## Hf2ZrTiO8 (space group Amm2)
PBEsol results
remark: doubtful
electron effective mass: 1.33 mₑ

## Li2 Mg1 Pb1 (space group P6<sub>3</sub>/mmc, no. 194)
PBE results
average volume per atom: 22.8 Å^3/atom
experiment: Li2 Mg1 Pb1 (Fm-3m): volume = 19.49 Å³/atom (diffraction)

## ThGeO4 (space group I41/amd)
r2SCAN+rVV10 results
calculated minimum direct band gap: 4.841 eV

## Br1 Cl1 K2 (space group R-3m, no. 166), ε<sub>biax</sub> = +1% in the (0001) plane
MACE-MPA-0 (machine-learned potential) results
average volume per atom: 35.5 Å^3/atom

## Al1 In1 N2 Ti4 (space group P-6m2, no. 187), ε<sub>biax</sub> = -2.4% in the (11-20) plane
PBEsol results
out-of-plane strain ε<sub>⊥</sub> for the (11-20) orientation: 1.633 %

## Ir1 Ru1 (space group C2/m, no. 12)
PBE results
calculated band gap E<sub>g</sub>: 0.00 eV

## zinc-blende gallium(III) phosphide (space group F-43m, no. 216)
AM05 results
Poisson's ratio from the Hill-averaged bulk and shear moduli: 0.233
estimated Vickers hardness (empirical correlation): 8.155 GPa
longitudinal sound speed in the polycrystalline material: 6.162 km s⁻¹
transverse elastic wave velocity in the polycrystal: 3.636 km s⁻¹
elastic Debye temperature θ<sub>D</sub>: 438.5 K
experiment: Poisson's ratio = 0.31 (single crystal), Knoop hardness = 964 kgf/mm², or 9.45 GPa (zincblende), longitudinal speed of sound = 6.32 km/s (298 K), transverse speed of sound = 3.75 km/s, Debye temperature = 460 K (cubic)

## Cd3 Mg2 Te6 Zn1 (space group C222, no. 21)
r2SCAN results
calculated band gap E<sub>g</sub>: 1.80 eV

## SnHfS3 (space group Pnma)
PBEsol results
average volume per atom: 22.9 Å^3/atom
experiment: volume = 23.42 Å³/atom (diffraction)

## Cd1 Cu1 (space group P4mm, no. 99)
vdW-DF2 results
average volume per atom: 18.2 Å^3/atom

## LiGaS2 (space group R-3m)
PET-OMat-S (machine-learned potential) results
E<sub>form</sub>: -0.86 eV/atom

## CsPbBrCl<sub>2</sub> perovskite (space group P4/mmm, no. 123), ε<sub>biax</sub> = -1% in the (100) plane
r2SCAN results
lattice parameter c: 5.899 angstrom
density: 4.337 g/cc
mean nearest-neighbour distance: 3.078 angstrom
shortest Cl–neighbor distance in the first coordination shell: 2.804 angstrom
maximum distance from Cl to its first-shell neighbors: 2.841 angstrom
out-of-plane strain ε<sub>⊥</sub> for the (100) orientation: 0.300 %

## Hf4 N5 Sc1 (space group I4/m, no. 87), -1% uniaxial strain parallel to [110]
SevenNet-l3i5 (machine-learned potential) results
strain energy per atom: 1.166 meV atom⁻¹
longitudinal stress in uniaxial tension (+) or compression (−): -3.217 GPa

## Mg3 O4 Zn1 (space group P4/mmm, no. 123)
rigid-ion Morse (force field) results
energy difference ΔE with respect to the Pmmm phase: 0.49 meV atom⁻¹

## As2 O7 Pb2 (space group Fd-3m, no. 227)
r2SCAN results
E<sub>form</sub>: -1.12 eV/atom

## Ni1 Ru1 W4 (space group R-3m, no. 166)
PBEsol results
a-axis length: 3.996 angstrom
lattice parameter c: 21.47 angstrom
density: 15.02 g/cc
mean nearest-neighbour distance: 2.492 angstrom

## C1 N1 Ta1 W1 (space group P3m1, no. 156)
PBEsol results
density: 15.44 g/cc
mean nearest-neighbour distance: 2.186 angstrom
a-axis length: 2.913 angstrom
lattice parameter c: 5.718 angstrom
average distance from the W site to its 6 nearest neighbors: 2.169 angstrom

## As1 Ga1 Ni1 (space group F-43m, no. 216)
r2SCAN results
average volume per atom: 15.3 Å^3/atom

## yttrium niobate (space group Cmmm, no. 65)
MACE-MPA-0 (machine-learned potential) results
compression modulus: 161 GPa

## Ga2 O6 Pb1 Zr1 (space group R32, no. 155)
PBEsol results
calculated band gap E<sub>g</sub>: 1.82 eV

## Co4 Fe2 In1 Si1 (space group R-3m, no. 166), ε<sub>biax</sub> = +1% in the (0001) plane
PBE results
out-of-plane strain ε<sub>⊥</sub> for the (0001) orientation: -0.792 %

## Cd2 Mo1 O8 W1 (space group P2, no. 3), ε = +2.4% along [001], all other strain components zero
PBE+rVV10L results
remark: doubtful: the k-points may have missed a band edge, or a crossing of bands
electron effective mass: 1.48 mₑ

## Sn1 Th1 (space group Pm-3m, no. 221)
PET-OMat-S (machine-learned potential) results
E<sub>form</sub>: -0.42 eV/atom

## Mg1 O8 Si1 Ta2 (space group P2, no. 3)
r2SCAN results
average volume per atom: 10.1 Å^3/atom

## Bi3Te2Se (space group P3m1)
r2SCAN+D3(BJ) results
remark: doubtful: it includes the strain energy of another functional's geometry
E<sub>form</sub>: -0.27 eV/atom

## 1:2 ordered perovskite barium magnesium niobate, -1.2% uniaxial strain parallel to [0001]
rVV10 results
calculated band gap E<sub>g</sub>: 2.84 eV

## rubidium iodide (space group Fm-3m, no. 225), at the lattice parameters of KI
r2SCAN results
mean nearest-neighbour distance: 3.547 angstrom
average distance from the Rb site to its 6 nearest neighbors: 3.547 angstrom

## Cd3 Pb2 Pt3 (space group Pmm2, no. 25)
LDA results
remark: doubtful
N(E) within ~0.2 eV of E<sub>F</sub>: 0.365 states/eV per atom

## CuZr (space group Cm), -3% biaxial strain in the (010) plane
MACE-MPA-0 (machine-learned potential) results
average volume per atom: 17.3 Å^3/atom

## spinel GeFe<sub>2</sub>O<sub>4</sub>, +0.8% uniaxial strain parallel to [111]
PBE results
net magnetic moment μ: 1.14 μ_B/atom

## Ca1 Mg2 Sb2 (space group P-3m1, no. 164), -0.5% uniaxial strain parallel to [11-20]
PBE results
lowest zone-center optical phonon frequency (negative if imaginary): 75.00 cm^-1
mean electronic dielectric constant ε<sub>∞</sub>: 10.67
mean long-wavelength refractive index: 3.266

## Mn2 O7 S1 W1 (space group P2<sub>1</sub>, no. 4)
r2SCAN results
largest on-site spin moment: 4.550 Bohr magnetons